First-principles data

RPBE predicts that thenardite (Na2SO4) [Fddd] has a computed smallest direct gap of 5.446 eV.
PET-OMAD-S (machine-learned potential) gives tetragonal BaCuRuAs2 [I-4m2] (biaxial ε∥ = +1.5%, (001) plane) a volume of 20.8 Å³/atom.
PBEsol predicts that 2H-CuGaO2 [P63/mmc] has a lowest optical phonon at the zone centre (negative if imaginary) of 54.34 cm⁻¹.
SevenNet-0 (machine-learned potential) predicts that orthorhombic Be3CuO4 [Amm2] has a formation energy of -2.10 eV/atom.
HSE06@PBE gives a nanosheet of Ga6TeSe2S3 a computed smallest direct gap of 2.721 eV.
LDA gives orthorhombic Mo4IrPt3 [Pmm2] (biaxial ε∥ = -2.25%, (001) plane) a lattice constant a of 2.647 Å, a lattice constant b of 4.307 Å, a lattice constant c of 9.853 Å, a density of 17.17 g/cm³, a mean distance to the nearest neighbour of 2.647 Å and a shortest distance from Mo to its first shell of neighbours of 2.647 Å.
PET-OMat-S+D3(BJ) (machine-learned potential) gives Sb2S3 [R-3m] a volume of 23.9 Å³/atom. When Sb2S3 (Pnma) is measured, the volume is 24.22 Å³/atom (128 K, diffraction).
rigid-ion Morse (force field) predicts that orthorhombic MgZn2O3 [Cmc21] has a volume of 11.8 Å³/atom.